Simulation summary

At the MACE-MPA-0 (machine-learned potential) level, B2 NiAl (Pm-3m) (+0.75% biaxial strain in the (001) plane) shows a cell volume per atom of 12.1 Å³/atom. Measurements on unstrained NiAl (Pm-3m) find a volume of 11.96 Å³/atom (diffraction).

According to r2SCAN, tetragonal ordered Rb<sub>0.6</sub>Na<sub>0.4</sub>Br (I4/mmm, tetragonal) has a cell volume per atom of 36.3 Å³/atom.

According to LDA, rhombohedral ZnAl (R-3m, rhombohedral) (+2% biaxial strain in the (0001) plane) has a cell volume per atom of 15.0 Å³/atom.

According to MACE-MPA-0 (machine-learned potential), orthorhombic GeTi<sub>3</sub>O<sub>8</sub> (Pmmm, orthorhombic) has a cell volume per atom of 10.5 Å³/atom.

According to PBEsol, cubic calcium sulfate (F-43m, cubic) (at 3 GPa) has a cell volume per atom of 23.9 Å³/atom. Experiment gives CaSO4 (Cmcm) at ambient pressure a volume of 12.73 Å³/atom (diffraction).

According to PBEsol, cubic PbSbO<sub>3</sub> (Fm-3m, cubic) has a cell volume per atom of 14.6 Å³/atom.

At the r2SCAN level, cubic Zr<sub>3</sub>TaC<sub>4</sub> (Pm-3m, cubic) shows a cell volume per atom of 12.5 Å³/atom.

At the optB88-vdW level, trigonal WHfSTe<sub>3</sub> (P3m1, trigonal) shows a cell volume per atom of 26.9 Å³/atom.

At the PBEsol level, PbSiCO (P3m1) shows a cell volume per atom of 17.2 Å³/atom.

According to rigid-ion Morse (force field), tetragonal ordered Mg<sub>0.4</sub>Zn<sub>0.6</sub>O (I-4m2, tetragonal) (+1.5% uniaxial strain along [001]) has a cell volume per atom of 11.9 Å³/atom.

At the CHGNet 0.3.0 (machine-learned potential) level, monoclinic Na<sub>2</sub>CrFeF<sub>6</sub> (C2/m, monoclinic) (-1% biaxial strain in the (001) plane) shows a cell volume per atom of 12.3 Å³/atom.

At the r2SCAN level, orthorhombic ordered Mg<sub>0.75</sub>Hg<sub>0.25</sub>O (Cmmm, orthorhombic) shows a cell volume per atom of 10.7 Å³/atom.

According to PBE, tetragonal ordered Ta<sub>2.5</sub>Nb<sub>2.5</sub>Si<sub>3</sub> (I-4, tetragonal) (+2.4% biaxial strain in the (001) plane) has a cell volume per atom of 16.6 Å³/atom.

At the rev-vdW-DF2 level, orthorhombic CdGeO<sub>2</sub> (Pnma, orthorhombic) shows a cell volume per atom of 15.1 Å³/atom.

According to PBE, tetragonal PbCaHf<sub>2</sub>O<sub>6</sub> (P4/mmm, tetragonal) (at 6 GPa) has a cell volume per atom of 13.4 Å³/atom.

According to MACE-MPA-0 (machine-learned potential), Zn₂AsBr (R3m) has a cell volume per atom of 28.0 Å³/atom.

According to PBE+D3(BJ), TiWMo₂Se₆Te₂ (Cm) ((100) biaxial strain, ε = +1%) has a cell volume per atom of 21.4 Å³/atom.

According to MACE-MPA-0 (machine-learned potential), monoclinic BaAl<sub>2</sub>HfO<sub>6</sub> (P2<sub>1</sub>/m, monoclinic) has a cell volume per atom of 14.3 Å³/atom.

At the r2SCAN level, tetragonal Hf<sub>2</sub>Ge (I4/mcm, tetragonal) (+1.5% biaxial strain in the (100) plane) shows a cell volume per atom of 19.5 Å³/atom.

According to PBE+U, orthorhombic GdOI (Fddd, orthorhombic) has a cell volume per atom of 23.7 Å³/atom.

According to PET-OMat-S (machine-learned potential), tetragonal PtInSn (P4/mmm, tetragonal) has a cell volume per atom of 22.9 Å³/atom.

At the PBEsol level, PrAu₂Cd (Fm-3m, #225) ((001) biaxial strain, ε = +0.75%) (remark: not the ground state) shows a cell volume per atom of 21.4 Å³/atom.

According to PBEsol, SnAsGe2 (Pmm2) has a cell volume per atom of 20.8 Å³/atom.

According to PBEsol, Ga2InP3 (P3m1) (-0.75% biaxial strain in the (0001) plane) has a cell volume per atom of 21.6 Å³/atom.